| compound | space group | system | measured | functional | remark | result |
|---|---|---|---|---|---|---|
| cubic AlIrNb6 | #200 | in the unit cell of W6IrAl | - | r2SCAN | - | resistivity ρ at 300 K 57 μΩ-cm |
| orthorhombic Al4CuIr2Ni | #65 | - | - | PBEsol+DMFT | - | long-time d-shell moment in the paramagnet (maximum over sites) 0.039 μ_B; largest unscreened (instantaneous) d-shell local moment 0.927 μ_B; quasiparticle mass renormalisation 1.048 |
| NaLiBr2 | P4/mmm | - | - | PBEsol | - | density 3.393 g/cm3; ⟨d_NN⟩ 2.852 Å; average distance from Na to its 6 nearest neighbors 2.853 Å; average distance from Li to its 6 nearest neighbors 2.853 Å |
| hexagonal MoTe4V | #187 | -3% [1-100] uniaxial strain | - | LDA | - | magnetization M 0.2 μ_B/atom |
| rhombohedral Hg3MgTe5Zn | #160 | - | - | SOGGA11 | - | hole effective mass m_h* harmonically averaged over directions 0.187 m₀ |
| BiInF4 | C2/c | - | - | r2SCAN+SOC | - | hole effective mass m_h* harmonically averaged over directions 0.968 m₀ |
| orthorhombic ReRh2 | #63 | at 5 GPa | - | PBEsol | - | volume 14 A^3/atom |
| tetragonal ordered In0.5Al0.5S | #140 | - | - | SCAN+rVV10 | - | density of states N(E) averaged over approximately E_F ± 0.2 eV 0.042 states/eV per atom |
| CoW | Pm-3m | - | - | LDA | not the ground state | magnetization M 0.0 μ_B/atom |
| rhombohedral CuGaO6W2 | #146 | - | - | HSEsol+SOC | - | calculated E_gap 0.0 eV |
| alpha-AgGaO2 | - | -2% [0001] uniaxial strain | unstrained AgGaO2 (Pna21): band gap 2.2 eV (powder) | LDA | - | calculated min. direct gap 2.250 eV |
| rhombohedral Cd3S3Se2Zn2 | #160 | - | - | r2SCAN | - | ΔE_f -0.8 eV atom⁻¹ |
| Na3As-type Li3P | - | - | - | GW (G₀W₀@PBEsol) | - | calculated min. direct gap 2.948 eV |
| tetragonal Ag2MgS4Si | #121 | - | - | HSE06 | - | average electron effective mass 0.25 m₀ |
| hexagonal CoPt5 | #189 | - | - | PBEsol | without LO-TO splitting | ω_max(Γ) 192 1/cm |
| monoclinic S2Sb | #12 | under biaxial strain of +1% in the (001) plane, other dimensions fixed | - | r2SCAN+D3(BJ) | - | strain-induced change in total energy 1.442 meV per atom; average in-plane stress (tensile positive) 0.967 GPa |